Computed values

Task: estimate the B3LYP result for antifluorite Li₂Se (space group Fm3̄m, #225).
Answer: formation energy -1.51 eV/atom
Experimentally, Li2Se (Fm-3m) has a formation enthalpy of -96 kcal/mol (298 K).

Task: estimate the vdW-DF-cx result for tetragonal spinel Mn₃O₄.
Answer: aggregate shear modulus 40.0 GPa, Young's modulus of a randomly oriented polycrystal 109 GPa, polycrystalline Poisson's ratio ν 0.362, C11 236 GPa, C12 93.0 GPa and C13 100 GPa

Q: What does vdW-DF-cx give for CeN (cerium nitride) (space group Fm3̄m, #225)?
A: The average volume per atom is 15.7 Å3/atom.
In the lab, it shows a volume of 15.73 Å³/atom (diffraction).

Task: estimate the PBE+U result for Pb₂(VO)₃(SeO₃)₅ (space group Pnma, #62).
Answer: unit cell dimension a 17.505 angstrom, b lattice parameter 10.870 angstrom and c 9.212 angstrom
As measured, it has a = 17.013, b = 10.71, c = 9.059 Å (293 K, diffraction, on the paper's own axes).

Task: estimate the r2SCAN+D4 result for rock-salt ZrC (space group Fm-3m).
Answer: unit cell dimension a 4.704 angstrom
Experiment gives it a = 4.69 Å (face-centred cubic).

Q: What does DFT-r2SCAN give for Na₂CdGe₂S₆ (space group Cc, #9)?
A: The formation energy is -0.82 eV/atom.

Q: What does PBE+D3 give for delta-AuSn (space group P6₃/mmc, #194)?
A: The formation energy is -0.16 eV/atom.
When it is measured, the formation enthalpy is -30.5 kJ/mol (at 273 K, by metal solution calorimetry).

Task: estimate the revTPSS result for RbCuZrS₃ (rubidium copper zirconium sulfide) (space group Cmcm, #63).
Answer: unit cell dimension a 3.745 angstrom, b lattice parameter 14.874 angstrom and c 9.749 angstrom
Measurements on it find a = 3.76 Å (single crystal, 293 K, single-crystal X-ray diffraction, on the paper's own axes).

Task: estimate the revPBE result for rhombohedral B₄C (space group R3̄m, #166).
Answer: bulk modulus K 220 GPa
Measurements on it find a bulk modulus of 233.3 GPa (rhombohedral boron carbide, ceramic, 300 K, resonant ultrasound spectroscopy).

Q: What does DFT-HSE06 give for beta-PbO₂?
A: The theoretical energy band gap is 0.28 eV.
Measurements on it find an optical gap of 1.7 eV (β).

Task: estimate the r2SCAN+D4 result for 3R-AgInO₂.
Answer: unit cell dimension a 3.271 angstrom and c 18.923 angstrom
Experimentally, it has a = 3.276, c = 18.875 Å (3-layer polytype, powder X-ray diffraction).

Q: What does SCAN give for tetragonal WSi₂ (space group I4/mmm, #139)?
A: The unit cell dimension a is 3.198 angstrom and the c is 7.804 angstrom.
Experiment gives it a = 3.2, c = 7.81 Å (C11b).

Task: estimate the B3LYP result for GdIn₃ intermetallic (space group Pm3̄m, #221) (remark: in its own antiferromagnetic order).
Answer: magnetic moment per atom 0.00 μB per atom

Q: What does DD-RSH-CAM with spin-orbit coupling give for α-K₂Hg₃Sn₂S₈ (at the r2SCAN+rVV10 geometry)?
A: The theoretical energy band gap is 2.80 eV.
Experimentally, it has a band gap of 2.39 eV (α, orthorhombic).

Task: estimate the PBE0 result for Ca2ZnSi2O7 (space group P-421m).
Answer: ε_s 11.6
Experimentally, Ca2ZnSi2O7 (P-421m) has a static permittivity of 11 (polycrystal, microwave measurement).

Task: estimate the HSE06+D3 result for orthorhombic BaZn₂As₂.
Answer: average volume per atom 22.1 Å3/atom
Experiment gives BaZn2As2 (Pnma) a volume of 23.19 Å³/atom (diffraction).

Q: What does vdW-DF-cx give for A15 Mo₃Si (space group Pm3̄n, #223)?
A: The unit cell dimension a is 4.873 angstrom.
In experiments on it, a = 4.89 Å (cubic).

Task: estimate the DFT-PBE result for antifluorite Rb₂S.
Answer: average volume per atom 40.0 Å3/atom
In the lab, it shows a volume of 37.31 Å³/atom (diffraction).

Task: estimate the r2SCANh result for Tl3AsSe3 (space group R3m).
Answer: C33 24.2 GPa, C44 6.3 GPa and C66 5.8 GPa
In experiments on it, the C33 is 37.2 GPa (acoustic velocity) and the C44 is 8.15 GPa (acoustic velocity).

Q: What does B3LYP, Reuss's bound, as under hydrostatic pressure give for Ca2N (space group R-3m)?
A: The bulk modulus K is 32 GPa.
Experimentally, it has a bulk modulus of 45 GPa (synchrotron powder XRD in a diamond-anvil cell at room temperature).

Q: What does r2SCANh give for BaTi₄O₉ (barium titanium oxide) (space group Pmmn, #59)?
A: The theoretical minimum vertical gap between the valence and conduction bands is 4.41 eV.

Q: What does PET-OMat, Reuss's bound at 300 K, on a structure that the potential relaxed and DFT didn't give for GdB₆ (gadolinium boride) (space group Pm3̄m, #221)?
A: The bulk modulus K is 155 GPa.
As measured, it has a bulk modulus of 190 GPa (single crystal, 298 K, X-ray compression).

Task: estimate the r2SCAN+rVV10, corrected for spin-orbit coupling result for ZnIn₂Te₄ (zinc indium telluride) (space group I4̄, #82).
Answer: theoretical energy band gap 1.10 eV
As measured, ZnIn2Te4 (I-4) has a band gap of 1.4 eV (indirect, photoconductivity).

Task: estimate the BLYP result for tetragonal LaC₂.
Answer: unit cell dimension a 4.034 angstrom and c 6.627 angstrom
When LaC2 (I4/mmm) is measured, a = 3.94, c = 6.572 Å (body-centred tetragonal).

Q: What does PET-OMATPES (a learned potential that was trained on r2SCAN), at its own relaxed structure and not DFT's give for cochromite (CoCr₂O₄)?
A: The formation energy is -2.15 eV/atom.
In the lab, it shows a formation enthalpy of -1432.2 kJ/mol (spinel, 298 K).

Task: estimate the r2SCAN+D3 result for BaIn₂O₄ (barium indium oxide) (space group P2₁/c, #14).
Answer: unit cell dimension a 10.386 angstrom, b lattice parameter 5.831 angstrom, c 14.424 angstrom and ∠(a, c) 109.97 degrees

Q: What does DFT-PBE give for alpha-BeBr₂?
A: The formation energy is -1.04 eV/atom.
In the lab, BeBr2 (Ibam) shows a formation enthalpy of -88.4 kcal/mol (298 K).

Task: estimate the DFT (LDA) result for Sm2Ti2O5S2 (space group I4/mmm).
Answer: unit cell dimension a 3.769 angstrom and c 22.643 angstrom
As measured, it has a = 3.819, c = 22.964 Å (diffraction).

Q: What does DFT (LDA) give for orthorhombic BaSi₂O₅ (remark: of the electrons alone, at long wavelengths)?
A: The refractive index n is 1.69 and the birefringence δ is 0.0340.
Experimentally, it has a refractive index of 1.617 (sanbornite (β, orthorhombic), at 589 nm, single value for biaxial crystal).

Q: What does BEEF-vdW give for C15 CaAl₂?
A: The average volume per atom is 21.2 Å3/atom.
Measurements on it find a volume of 21.49 Å³/atom (diffraction).

Q: What does r2SCANh give for tetragonal scheelite BiVO₄?
A: The ε_s is 93.9.
Experiment gives BiVO4 (C2/c) a static permittivity of 68 (polycrystal, microwave measurement at 5 GHz).

Q: What does vdW-DF-cx give for aragonite-type BaCO₃?
A: The average volume per atom is 14.9 Å3/atom.
As measured, it has a volume of 15.19 Å³/atom (diffraction).